Compound; Symmetry; System; Theory; Remark; Result; experiment
GeO2 doped to 10^16 cm⁻³ with aluminum, grown at 1300 °C in 10^−0.5 bar of hydrogen with the anion chemical potential a fraction 1 of the way from the anion-poor to the anion-rich limit, and subsequently annealed at 900 °C; -; -; r2SCAN; hydrogen from H2 or its compound with the anion, whichever gives it the lower chemical potential; "Fermi level at room temperature 0.217 eV; acceptor level above the valence band maximum 0.112 eV; log10 of the solubility limit in cm⁻³ 20.85"; -
CaAlTeI3; P21/m; (101) surface; r2SCAN+rVV10; -; surface energy σ 0.22 J/m²; -
(110)-oriented Ba3SbO surface; Pm-3m, cubic; -; r2SCAN+rVV10; -; surface energy σ 0.51 J/m²; -
FeCa2O3Br; P4/nmm, tetragonal; -; r2SCAN+U+rVV10; -; ΔE_f -2.55 eV per atom; -
10 µm thick 2H-SiC layer with a doping concentration of 7 × 10¹⁵ cm⁻³; -; -; GGA-PBEsol; -; mixing energy relative to the binary end members 0.6 meV per atom; -
cubic NiAs2; -; -; r²SCAN; -; calculated energy band gap 0.00 eV; NiAs2 (β, rammelsbergite, marcasite type, Pnnm): band gap 0.05 eV (ceramic, thermal gap, approximate, from data at 400-500 K, resistivity vs temperature)
cubic TiBaO3; Pm-3m, cubic; compare: structure; GGA-PBE; -; "volume per atom (PBE) 12.99 Å³ per atom; GGA-PBE formation energy E_form -3.090 eV per atom"; "volume 12.86 Å³/atom (diffraction); TiBaO3 (P4mm): formation enthalpy -3.4405 eV/atom (298 K)"
layer of Rh3Cu on the (0001) face of ruthenium (strain −1.7%, temperature 250 °C); -; -; RPBE harmonic vibrations; -; C–O stretching frequency of atop CO 2022 cm-1; -